First-principles data

| Compound | Space group | System | Theory | Remark | Result | measured |
|---|---|---|---|---|---|---|
| TaNb5AsSb5 | Imm2 | - | DFT-r2SCAN | - | DOS near EF (about ±0.4 eV) 0.338 states/eV per atom | - |
| Pt3Ag | Cmmm | - | EAM (force field) | - | highest Γ-point phonon frequency of the simulation cell 220.9 cm⁻¹ | - |
| Ti4Zn | I4/mmm | - | DFT-r2SCAN | - | average volume per atom 16.6 Å3/atom | - |
| Zr3Bi2 | R-3m | - | PET-OMat-S (machine-learned potential) | - | average volume per atom 26.3 Å3/atom | - |
| CaMnF6 | R-3 | under biaxial strain of +1.5% in the (0001) plane | DFT-HSE06 | doubtful: two programs disagree under PBEsol | average volume per atom 16.0 Å3/atom | - |
| BiNbO4 | Cmc21 | -1% biaxial strain in the (001) plane | DFT-r2SCAN | - | strain energy 2.190 meV per atom; direction-averaged in-plane stress σip (positive for tension) -2.569 GPa | - |
| ordered AlP0.2As0.2Sb0.6 | R3m | - | DFT-PBEsol | - | lowest zone-center optical phonon frequency (negative if imaginary) 39.27 cm⁻¹ | - |
| GaAl2BN4 | I-42m | P = 6 GPa | DFT-PBEsol | without LO-TO splitting | highest phonon wavenumber at q = 0 (without LO–TO splitting) 841 cm⁻¹ | - |
| CaHg2Zn2S5 | R3m | - | DFT-HSE06 | - | computed bandgap 1.70 eV | - |
| Au2HgSiS2Se2 | Fmm2 | - | WC | without LO-TO splitting | highest phonon wavenumber at q = 0 (without LO–TO splitting) 455 cm⁻¹ | - |
| KNa2H2F | Amm2 | - | DFT-HSE06 | - | conduction-band effective mass 0.70 mₑ | - |
| ordered RbBeBr0.5Cl2.5 | Cm | - | DFT-r2SCAN | - | mean nearest-neighbour distance of Cl 1.996 Å; mean nearest-neighbour distance of Br 2.238 Å | - |
| Zn3STe2 | Imm2 | - | PET-OMAD-S (machine-learned potential) | without LO-TO splitting | highest phonon wavenumber at q = 0 (without LO–TO splitting) 301 cm⁻¹ | - |
| TaSe2 | R-3m | -0.75% uniaxial strain along [11-20] | HSE06+D3(BJ) | - | lowest zone-center optical phonon frequency (negative if imaginary) 161.0 cm⁻¹ | - |
| TeO2 | C2 | under biaxial strain of -1.5% in the (100) plane | DFT-r2SCAN | - | average volume per atom 15.7 Å3/atom | unstrained TeO2 (P41212): volume = 14.66 Å³/atom (diffraction) |
| Gd5ScTeO12 | P1 | - | DFT-r2SCAN | - | Hill-averaged shear modulus GH 67.59 GPa; Hill Young's modulus EH 175.8 GPa; highest Γ-point phonon frequency of the simulation cell 702.2 cm⁻¹; largest local spin magnetic moment μ_spin 6.906 μ_B; mixing energy relative to Gd6TeO12 and Sc6TeO12 in the R-3 structure 12.34 meV per atom; Poisson's ratio from the Hill-averaged bulk and shear moduli 0.301 | - |
| Ti5Si | R32 | - | DFT-r2SCAN | without LO-TO splitting | highest phonon wavenumber at q = 0 (without LO–TO splitting) 391 cm⁻¹ | - |
| Mg2Cd2Se3S | P1 | - | DFT-PBEsol | doubtful: it relaxed to a cell whose proportions differ from the given one's by over 8% | harmonic average of the effective mass of holes over crystal directions 0.583 mₑ | - |
| Ba3SrC8 | C2 | - | DFT-r2SCAN | - | conduction-band effective mass 0.55 mₑ | - |
| TmBi2O4Br | P4/mmm | +1.5% biaxial strain in the (001) plane | MACE-MPA-0 (machine-learned potential) | - | average volume per atom 17.8 Å3/atom | unstrained TmBi2O4Br (P4/mmm): volume = 16.95 Å³/atom (diffraction) |
| SrCa2As2 | P-3m1 | under biaxial strain of +1.2% in the (0001) plane | DFT-r2SCAN | without LO-TO splitting | highest phonon wavenumber at q = 0 (without LO–TO splitting) 212 cm⁻¹ | - |
| Sr2Ag2AsPO8 | Amm2 | - | DFT-r2SCAN | - | average volume per atom 14.6 Å3/atom | - |
| zinc-blende MgSe | F-43m | +2.4% biaxial strain in the (001) plane, other dimensions held | DFT-r2SCAN | - | average nearest-neighbour interatomic distance 2.613 Å; shortest Se–X distance (X in the first shell) 2.613 Å; largest Se–ligand distance in the first coordination shell 2.613 Å | - |
| Ta2Cu2In | I4/mmm | - | PET-OMAD-S (machine-learned potential) | without LO-TO splitting | highest phonon wavenumber at q = 0 (without LO–TO splitting) 167 cm⁻¹ | - |